Compound	Symmetry	System	Functional	Remark	Result	lab value
InTe	R-3m, rhombohedral	-	HSE06 with spin–orbit coupling	-	Seebeck coefficient α at 600 K without doping -66 uV/K; Seebeck coefficient α at 900 K without doping -86 uV/K	-
AlHf4N3	P63/mmc, hexagonal	N 1s level, reference: TiN, in space group 225	DFT-r2SCAN	-	EB referred to the Fermi level 398.06 eV; core-level binding energy shift 0.89 eV; initial-state contribution to the core-level shift 0.71 eV; final-state screening contribution to the chemical shift 0.18 eV	-
CrGaO6Pt	P42nm, tetragonal	-	DFT-r2SCAN	-	density of states at the Fermi level with spin-orbit coupling 0.10 per eV per atom	-
zircon-type AsO4Y	-	hole transport	HSE06 with spin–orbit coupling	-	S (900 K, doping 1e+18 cm⁻³) 872 uV/K; S (900 K, doping 1e+19 cm⁻³) 674 uV/K; S (900 K, doping 1e+20 cm⁻³) 476 uV/K; S (900 K, doping 1e+21 cm⁻³) 279 uV/K	-
Bi2NiPtO6	R3	-	r²SCAN+U	-	constant-volume specific heat capacity at 298 K 0.264 J g⁻¹ K⁻¹	-
PtS2	R-3m	holes	r²SCAN with spin–orbit coupling	The undoped crystal's own electrons and holes change the coefficient by 10 μV/K or more up to 10¹⁸ per cm³ at 900 K, and the second set's often at heavier doping and lower temperature too. Those values hang on the gap, and on giving electrons and holes the same relaxation time. r2SCAN usually makes a gap too narrow. HSE06 gives these bands a gap of 1.77 eV	S (300 K, doping 1e+18 cm⁻³) 711 uV/K; S (300 K, doping 1e+19 cm⁻³) 513 uV/K; S (300 K, doping 1e+20 cm⁻³) 318 uV/K; S (300 K, doping 1e+21 cm⁻³) 141 uV/K	-
FeO5Ti2	C2/c, monoclinic	-	r²SCAN+U	-	phonon cut-off frequency ν_max 858 cm-1; zone-center wavenumber νLO of the highest longitudinal mode 848 cm-1; mean phonon frequency 369 cm-1; equivalent Debye temperature for the first phonon frequency moment 708 K; width of the widest forbidden frequency range between phonon bands 0 cm-1; zero-point vibrational energy 68.6 meV/atom	-
CaO5Sr4	I4/m, tetragonal	-	DFT-r2SCAN	-	high-frequency dielectric constant 3.52; ionic dielectric constant 15.8; refractive index 1.88; Δn 0.001; R (below Eg) 0.093; optical polarizability 18.0 Å³ per formula unit	-
ordered Sc0.25Ga0.75N	Cm, monoclinic	-	DFT-r2SCAN	-	large-polaron binding energy for holes 121 meV; large-polaron binding energy for electrons 42 meV	-
MgO6SnTe	P-31c, trigonal	T = 600 K	DFT-r2SCAN	-	phononic part of the thermal conductivity for heat flow along the crystallographic a axis 8.7 W/(m K); lattice thermal conductivity κl in the b direction 8.7 W/(m K); lattice thermal conductivity along [001] 11 W/(m K)	-
BaLu2O4	Pnma, orthorhombic	-	DFT-r2SCAN	-	avg. on-site spring constant k of Ba 133 N/m; avg. on-site spring constant k of Lu 231 N/m; avg. on-site spring constant k of O 144 N/m	-
Al2Ca2O5	Ima2, orthorhombic	-	DFT-r2SCAN	-	largest component of the Pockels tensor 1.11 pm/V; (n³r)_max 6.32 pm/V; largest electro-optic n³r normalised to the permittivity along the field 0.44 pm/V	-
S5Sn4	I4/m, tetragonal	-	r²SCAN+rVV10	without LO-TO splitting	highest optical phonon frequency at Γ 205 cm-1	-
F4MnZn	P21/c, monoclinic	-	r²SCAN+U	-	Zn RMS displacement per axis at 0 K 0.043 Å; Mn RMS displacement per axis at 0 K 0.045 Å; F RMS displacement per axis at 0 K 0.065 Å	-
N2OTiZn2	Cmc21, orthorhombic	-	DFT-r2SCAN	-	second-order elastic constant C44 45.3 GPa; second-order elastic constant C55 46.2 GPa; second-order elastic constant C66 48.1 GPa	-
Cu2F8Sr	I422, tetragonal	hole transport	r²SCAN with spin–orbit coupling	The holes are so heavy that they may hop rather than move in bands, which the calculation assumes	S (600 K, doping 1e+18 cm⁻³) 841 uV/K; S (600 K, doping 1e+19 cm⁻³) 642 uV/K; S (600 K, doping 1e+20 cm⁻³) 444 uV/K; S (600 K, doping 1e+21 cm⁻³) 246 uV/K	-
Cl4Cs2Pt	P4/mmm, tetragonal	conduction electrons	r²SCAN with spin–orbit coupling	-	peak thermoelectric power factor per relaxation time at 300 K 11 ×10¹⁰ W/(m K² s); peak thermoelectric power factor per relaxation time at 600 K 20 ×10¹⁰ W/(m K² s); peak thermoelectric power factor per relaxation time at 900 K 24 ×10¹⁰ W/(m K² s)	-
Cs2Se3	Cmc21, orthorhombic	-	DFT-HSE06	-	high-frequency dielectric constant 4.34; refractive index 2.08; Δn 0.400; R (below Eg) 0.124; optical polarizability 23.3 Å³ per formula unit	-
beta-Ga2O3	C2/m, monoclinic	-	DFT-r2SCAN	-	temperature derivative of the valence band maximum energy at 300 K without thermal expansion 0.42 meV/K; VBM ZPR (fixed lattice) 336 meV; fixed-lattice ΔE_VBM(300 K) 401 meV	-
CrP3O9	P21/c	-	r²SCAN+U	-	calculated band-gap energy 3.73 eV	-
Ag2AlGaO4	I-4, tetragonal	T = 300 K	DFT-r2SCAN	-	third-order force as a percentage of the second-order force for classical thermal displacements 19; Γ_4ph as a percentage of Γ_total for heat-carrying phonons 40; percentage of lattice thermal conductivity from wave-like tunnelling 29	-
B3Ca4O10Sm	Cm, monoclinic	-	DFT-r2SCAN	-	cell volume per atom 12.6 Å^3/atom	volume 12.76 Å³/atom (diffraction)
Br3CsHg	P3121, trigonal	conduction electrons	HSE06 with spin–orbit coupling	-	S (600 K, doping 1e+18 cm⁻³) -482 uV/K; S (600 K, doping 1e+19 cm⁻³) -286 uV/K; S (600 K, doping 1e+20 cm⁻³) -116 uV/K	-
InO4Ta	Pnc2, orthorhombic	-	DFT-HSE06	-	high-frequency dielectric constant 4.30; refractive index 2.07; Δn 0.074; R (below Eg) 0.122; optical polarizability 9.08 Å³ per formula unit	-